DFT results

NaCl-type scandium arsenide / PBEsol / bulk modulus K 93 GPa
Nb3WAl2C2 (P3m1) / PET-MAD-S 1.6 (machine-learned potential) / bulk modulus K 187 GPa
Al1 N3 Sc2 (P-3m1) / PBEsol / bulk modulus K 225 GPa
rock salt cesium fluoride (Fm-3m) / PBEsol / bulk modulus K 26 GPa; vs experimental value: bulk modulus 25 GPa (295 K, average of room-temperature measurements in Landolt-Börnstein)
potassium chloride, under 8 GPa / PET-OMAD-S (machine-learned potential) / bulk modulus K 55 GPa; vs experimental value: KCl (Fm-3m) at ambient pressure: bulk modulus 17.4 GPa (ultrasonic)
2H-silver / PBEsol / bulk modulus K 119 GPa; vs experimental value: Ag (fcc, Fm-3m): bulk modulus 103.6 GPa (298 K)
sodium chloride / PBEsol / bulk modulus K 26 GPa; vs experimental value: bulk modulus 26.6 GPa (4.2 K)
cubic diamond (carbon), under 12 GPa / PBE / bulk modulus K 477 GPa; vs experimental value: C (diamond, Fd-3m) at ambient pressure: bulk modulus 444 GPa (295 K)
Nb2 Ta1 Ti1 (Fm-3m) / PET-MAD-S 1.6 (machine-learned potential) / bulk modulus K 125 GPa
Al2 As1 Ga1 Sb2 (I-4m2) / BLYP+D3 / bulk modulus K 53 GPa
Ag1 Cl4 Li3 (Pm-3m) / PET-OMAD-S (machine-learned potential) / bulk modulus K 41 GPa
lithium fluoride / PET-OMAD-S (machine-learned potential) / bulk modulus K 86 GPa; vs experimental value: bulk modulus 67.1 GPa
cassiterite (tin dioxide), under 1.5 GPa / PBEsol / bulk modulus K 198 GPa; vs experimental value: SnO2 (P42/mnm) at ambient pressure: bulk modulus 205 GPa
N2 Sc1 Y1 (P4/nmm) / PBEsol / bulk modulus K 183 GPa
Ag1 Al2 Ti1 (P-6m2) / PET-OMat-S (machine-learned potential) / bulk modulus K 108 GPa
Ag1 Cu1 Sn2 (P-3m1) / MACE-MPA-0 (machine-learned potential) / bulk modulus K 57 GPa
NiAg3 (P-6m2) / PBEsol / bulk modulus K 136 GPa
N3 Ta2 V1 (P-6) / PBEsol / bulk modulus K 306 GPa
Cu1 Ir1 W2 (Pmm2) / r2SCAN / bulk modulus K 303 GPa
IrCuAl2 (P4/mmm) / PET-OMat-S (machine-learned potential) / bulk modulus K 159 GPa
calcium hexaboride (Pm-3m) / PET-OMAD-S (machine-learned potential) / bulk modulus K 142 GPa; vs experimental value: bulk modulus 170 GPa (powder, synchrotron XRD in a diamond anvil cell at room temperature)
c-boron phosphide / PET-OMAD-S (machine-learned potential) / bulk modulus K 160 GPa; vs experimental value: bulk modulus 172 GPa
molybdenum dihydride (I4/mmm), keeping the TiH2 lattice / PET-MAD-S 1.6 (machine-learned potential) (remark: doubtful: it relaxed to a cell whose proportions differ from the given one's by over 8%) / bulk modulus K 185 GPa
InGaN2 (P3m1) / PBEsol / bulk modulus K 154 GPa